DFT-r2SCAN predicts that Li6TeO6 (R-3) has a pressure coefficient dω/dp of the highest optical phonon of 4.9 cm-1/GPa, a mode Grüneisen parameter of the highest-frequency phonon of 0.35 and a K of 51 GPa.
DFT-r2SCAN gives Ag3PS4 (P-43n) a pressure coefficient dω/dp of the highest optical phonon of 5.5 cm-1/GPa, a mode Grüneisen parameter of the highest-frequency phonon of 0.62, a lowest mode Grüneisen constant from 50 cm-1 upwards of 0.55 and a K of 59 GPa.
r²SCAN+rVV10 gives InGa7Sb8 (F-43m) a pressure coefficient dω/dp of the highest optical phonon of 5.1 cm-1/GPa, a mode Grüneisen parameter of the highest-frequency phonon of 1.25, a lowest mode Grüneisen constant from 50 cm-1 upwards of -1.8 and a K of 54 GPa.
DFT-r2SCAN predicts that stannite Cu2ZnSiS4 has a pressure coefficient dω/dp of the highest optical phonon of 6.6 cm-1/GPa, a mode Grüneisen parameter of the highest-frequency phonon of 1.16, a lowest mode Grüneisen constant from 50 cm-1 upwards of -0.4 and a K of 88 GPa.
DFT-r2SCAN gives OsTe2 (Pnnm) a pressure coefficient dω/dp of the highest optical phonon of 2.8 cm-1/GPa, a mode Grüneisen parameter of the highest-frequency phonon of 1.55, a lowest mode Grüneisen constant from 50 cm-1 upwards of 0.6 and a K of 129 GPa.
DFT-r2SCAN gives MgHgS2 (P3m1) a pressure coefficient dω/dp of the highest optical phonon of 10.6 cm-1/GPa, a mode Grüneisen parameter of the highest-frequency phonon of 1.90, a lowest mode Grüneisen constant from 50 cm-1 upwards of 1.02 and a K of 59 GPa.
r²SCAN+rVV10 predicts that CuC2N3 (Cmcm) has a pressure coefficient dω/dp of the highest optical phonon of 4.2 cm-1/GPa, a mode Grüneisen parameter of the highest-frequency phonon of 0.03, a lowest mode Grüneisen constant from 50 cm-1 upwards of -0.65 and a K of 19 GPa.
DFT-r2SCAN predicts that Hg2SnSiP4 (I-4) has a pressure coefficient dω/dp of the highest optical phonon of 8.7 cm-1/GPa, a mode Grüneisen parameter of the highest-frequency phonon of 1.44, a lowest mode Grüneisen constant from 50 cm-1 upwards of 0.81 and a K of 74 GPa.
DFT-r2SCAN gives BaSn2 (P-3m1) a pressure coefficient dω/dp of the highest optical phonon of 4.9 cm-1/GPa, a mode Grüneisen parameter of the highest-frequency phonon of 1.10, a lowest mode Grüneisen constant from 50 cm-1 upwards of 0.5 and a K of 36 GPa.
DFT-r2SCAN gives MoRu3 (P6_3/mmc) a pressure coefficient dω/dp of the highest optical phonon of 2.0 cm-1/GPa, a mode Grüneisen parameter of the highest-frequency phonon of 2.69, a lowest mode Grüneisen constant from 50 cm-1 upwards of 2.0 and a K of 319 GPa.
DFT-r2SCAN gives FeB-type TiSi a pressure coefficient dω/dp of the highest optical phonon of 4.9 cm-1/GPa, a mode Grüneisen parameter of the highest-frequency phonon of 1.63, a lowest mode Grüneisen constant from 50 cm-1 upwards of 1.04 and a K of 154 GPa.
r²SCAN+rVV10 predicts that CuSiO3 (Pmma) has a pressure coefficient dω/dp of the highest optical phonon of 3.5 cm-1/GPa, a mode Grüneisen parameter of the highest-frequency phonon of 0.15, a lowest mode Grüneisen constant from 50 cm-1 upwards of -0.86 and a K of 47 GPa.
r²SCAN+rVV10 gives Sb10Se3 (R-3m) a pressure coefficient dω/dp of the highest optical phonon of 0.3 cm-1/GPa, a mode Grüneisen parameter of the highest-frequency phonon of 0.06, a lowest mode Grüneisen constant from 50 cm-1 upwards of -0.7 and a K of 33 GPa.
DFT-r2SCAN gives Pt2NiGe (Fmmm) a pressure coefficient dω/dp of the highest optical phonon of 2.1 cm-1/GPa, a mode Grüneisen parameter of the highest-frequency phonon of 1.77, a lowest mode Grüneisen constant from 50 cm-1 upwards of 1.5 and a K of 211 GPa.
DFT-r2SCAN gives Co3CuN (Pm-3m) a pressure coefficient dω/dp of the highest optical phonon of 5.5 cm-1/GPa, a mode Grüneisen parameter of the highest-frequency phonon of 1.75, a lowest mode Grüneisen constant from 50 cm-1 upwards of 1.3 and a K of 214 GPa.
DFT-r2SCAN predicts that Ca5Ge3 (I4/mcm) has a pressure coefficient dω/dp of the highest optical phonon of 6.5 cm-1/GPa, a mode Grüneisen parameter of the highest-frequency phonon of 1.12, a lowest mode Grüneisen constant from 50 cm-1 upwards of 0.0 and a K of 41 GPa.
DFT-r2SCAN predicts that Ba2YTaO6 (I4/m) has a pressure coefficient dω/dp of the highest optical phonon of 6.2 cm-1/GPa, a mode Grüneisen parameter of the highest-frequency phonon of 1.10, a lowest mode Grüneisen constant from 50 cm-1 upwards of 0.4 and a K of 146 GPa. Experimentally, Ba2YTaO6 (Fm-3m) has a bulk modulus of 157 GPa (powder, synchrotron X-ray diffraction in a diamond anvil cell).
DFT-r2SCAN predicts that NiPdSi2 (P2_1/m) has a pressure coefficient dω/dp of the highest optical phonon of 3.3 cm-1/GPa, a mode Grüneisen parameter of the highest-frequency phonon of 1.42, a lowest mode Grüneisen constant from 50 cm-1 upwards of 1.33 and a K of 172 GPa.
DFT-r2SCAN gives full-Heusler Co2ZrSn a pressure coefficient dω/dp of the highest optical phonon of 2.6 cm-1/GPa, a mode Grüneisen parameter of the highest-frequency phonon of 1.97, a lowest mode Grüneisen constant from 50 cm-1 upwards of 1.89 and a K of 161 GPa.
r²SCAN+rVV10 gives InTe (Fm-3m) a pressure coefficient dω/dp of the highest optical phonon of 6.0 cm-1/GPa, a mode Grüneisen parameter of the highest-frequency phonon of 3.40, a lowest mode Grüneisen constant from 50 cm-1 upwards of 3.4 and a K of 50 GPa. When it is measured, the bulk modulus is 69.7 GPa (6-coordinate).
r²SCAN+rVV10 predicts that hexagonal GaTe has a pressure coefficient dω/dp of the highest optical phonon of 5.7 cm-1/GPa, a mode Grüneisen parameter of the highest-frequency phonon of 0.45, a lowest mode Grüneisen constant from 50 cm-1 upwards of 0.32 and a K of 23 GPa. Experimentally, GaTe (C2/m) has a bulk modulus of 36.1 GPa (high-pressure diffraction).
DFT-r2SCAN predicts that Bi3ScO6 (R-3) has a pressure coefficient dω/dp of the highest optical phonon of 3.1 cm-1/GPa, a mode Grüneisen parameter of the highest-frequency phonon of 0.37, a lowest mode Grüneisen constant from 50 cm-1 upwards of -0.7 and a K of 75 GPa.
DFT-r2SCAN predicts that matteuccite (NaHSO4·H2O) has a pressure coefficient dω/dp of the highest optical phonon of -5.1 cm-1/GPa, a mode Grüneisen parameter of the highest-frequency phonon of -0.04, a lowest mode Grüneisen constant from 50 cm-1 upwards of -1.3 and a K of 28 GPa.
DFT-r2SCAN predicts that C15 NbCr2 has a pressure coefficient dω/dp of the highest optical phonon of 3.2 cm-1/GPa, a mode Grüneisen parameter of the highest-frequency phonon of 1.88, a lowest mode Grüneisen constant from 50 cm-1 upwards of 0.58 and a K of 242 GPa. Experimentally, NbCr2 (Fd-3m) has a bulk modulus of 229.4 GPa (experiment quoted from Chu et al. 1995).
DFT-r2SCAN gives epsilon-TaN (P-62m) a pressure coefficient dω/dp of the highest optical phonon of 3.9 cm-1/GPa, a mode Grüneisen parameter of the highest-frequency phonon of 1.85, a lowest mode Grüneisen constant from 50 cm-1 upwards of 1.0 and a K of 326 GPa. In experiments on it, the bulk modulus is 288 GPa (powder, synchrotron X-ray diffraction in a diamond anvil cell).
DFT-r2SCAN predicts that Sb2O5 (C2/c) has a pressure coefficient dω/dp of the highest optical phonon of 4.3 cm-1/GPa, a mode Grüneisen parameter of the highest-frequency phonon of 0.75, a lowest mode Grüneisen constant from 50 cm-1 upwards of -0.05 and a K of 150 GPa.
r²SCAN+U predicts that Mn(AsF6)2 (I-42d) has a pressure coefficient dω/dp of the highest optical phonon of 4.7 cm-1/GPa, a mode Grüneisen parameter of the highest-frequency phonon of 0.12, a lowest mode Grüneisen constant from 50 cm-1 upwards of -0.03 and a K of 20 GPa.
DFT-r2SCAN gives MgZrO3 (R3c) a pressure coefficient dω/dp of the highest optical phonon of 3.3 cm-1/GPa, a mode Grüneisen parameter of the highest-frequency phonon of 0.71, a lowest mode Grüneisen constant from 50 cm-1 upwards of 0.71 and a K of 160 GPa.
DFT-r2SCAN predicts that ZrCo2Si2 (I4/mmm) has a pressure coefficient dω/dp of the highest optical phonon of 4.7 cm-1/GPa, a mode Grüneisen parameter of the highest-frequency phonon of 1.84, a lowest mode Grüneisen constant from 50 cm-1 upwards of 1.17 and a K of 199 GPa.
DFT-r2SCAN predicts that Ta3S4 (P6_3/m) has a pressure coefficient dω/dp of the highest optical phonon of 3.7 cm-1/GPa, a mode Grüneisen parameter of the highest-frequency phonon of 0.90, a lowest mode Grüneisen constant from 50 cm-1 upwards of 0.3 and a K of 95 GPa.
DFT-r2SCAN gives Li9NS3 (Pm-3m) a pressure coefficient dω/dp of the highest optical phonon of 10.5 cm-1/GPa, a mode Grüneisen parameter of the highest-frequency phonon of 0.89, a lowest mode Grüneisen constant from 50 cm-1 upwards of 0.7 and a K of 50 GPa.
r²SCAN+U+rVV10 gives Mn3In2F8 (C2/m) a pressure coefficient dω/dp of the highest optical phonon of 4.5 cm-1/GPa, a mode Grüneisen parameter of the highest-frequency phonon of 0.19, a lowest mode Grüneisen constant from 50 cm-1 upwards of -1.0 and a K of 17 GPa.